Simulation summary

- body-centered cubic sodium: r2SCAN meta-GGA density of electronic states g(E) within roughly 0.4 eV on either side of the Fermi level 0.439 states/eV per atom
- AlBNAs (space group No. 160): PET-OMAD-S (machine-learned potential) atomic volume 12.4 A^3/atom
- beta-tungsten monoboride: PET-OMat-S (machine-learned potential) atomic volume 10.5 A^3/atom; vs lab value: WB (I41/amd): volume = 10.27 Å³/atom (diffraction)
- GeSi₂ (space group No. 156): GFN1-xTB (tight binding) atomic volume 22.7 A^3/atom
- zincblende gallium arsenide, +3% biaxial strain in the (111) plane, other dimensions held: MS2 E_strained − E_unstrained 21.83 meV/atom, average in-plane stress (tensile positive) 4.372 GPa
- MoTi₂N₃ (space group No. 139): PET-OMAD-S (machine-learned potential) bulk modulus 274 GPa
- WMoC (space group No. 156): PET-OMat-S (machine-learned potential) wavenumber of the lowest-lying optical phonon at the Brillouin zone centre (negative if imaginary) 157.4 cm-1
- ordered Sc₀.₅In₀.₅N (space group No. 115), -0.5% biaxial strain in the (001) plane: DFT (PBEsol) lattice strain perpendicular to the (001) planes 0.734 %
- ordered Ba₁.₅Sr₀.₅NBr (space group No. 6): DFT (PBEsol) (remark: doubtful) electron band mass 0.60 m_e
- rocksalt zirconium carbide: DFT (PBEsol) room-temperature resistivity 16.1 μΩ·cm; vs lab value: resistivity = 70 μΩ cm (cubic)
- BAl2P2As (space group I-4m2): DFT (PBEsol) (remark: doubtful) total (electronic + ionic) dielectric constant 12.3
- BaFCl (space group No. 129), on the lattice of SrFCl: PBE0@PBE calculated direct band gap 7.146 eV
- zinc-blende CdTe (space group F-43m), +1% biaxial strain in the (001) plane: PBEsol on HSE06 bands+SOC orientation-averaged electron mobility at 300 K 1289 cm2/V·s, electron mobility μn (avg. in strained plane, T = 300 K) 1284 cm2/V·s, electron mobility perpendicular to the strained plane at 300 K 1300 cm2/V·s, direction-averaged hole drift mobility at 300 K 112.0 cm2/V·s, mean mobility of holes parallel to the strained plane at 300 K 101.3 cm2/V·s, μp normal to the strained plane at 300 K 133.5 cm2/V·s; vs lab value: CdTe (F-43m): hole mobility = 100 cm²/(V s) (300 K, undoped); unstrained CdTe (F-43m): electron mobility = 1050 cm²/(V s) (295 K)
- AlBN₂ (space group No. 160), -1.6% biaxial strain in the (0001) plane: optB88-vdW E_strained − E_unstrained 7.714 meV/atom, average in-plane stress (tensile positive) -9.573 GPa
- 3C-SiC (space group F-43m), -1.2% biaxial strain in the (001) plane: MEAM (force field) E_strained − E_unstrained 4.121 meV/atom, average in-plane stress (tensile positive) -5.380 GPa
- 211 MAX phase Nb₂AlC, +3.6% uniaxial strain along [0001]: r2SCAN meta-GGA room-temperature resistivity 16.9 μΩ·cm; vs lab value: unstrained Nb2AlC (P63/mmc): resistivity = 39 μΩ cm (295 K)